Simulation summary

crystal & space group & system & theory & calculated bandgap [eV] & measured \\
\hline
hafnium titanate & Pmn2$_{1}$ & under 20 GPa & WC & 2.59 & HfTiO4 (orthorhombic, Pbcn): optical gap 3.42 eV (film, annealed, indirect allowed transition, XPS Hf:Ti 0.38:0.62, optical absorption) \\
Cd4Se3Te & P3m1 & +1.5% uniaxial strain along [0001] & rev-vdW-DF2 & 0.00 & - \\
zinc-blende SiGe & - & - & r2SCAN & 0.78 & Si0.5Ge0.5 (alloy, amorphous): optical gap 1.45 eV (film, hydrogenated a-Si,Ge:H, about 50 at.% Ge, glow discharge, Tauc plot) \\
KTaO3 & Pm-3m & - & PW91 & 2.22 & band gap 3.5 eV (powder, diffuse reflectance) \\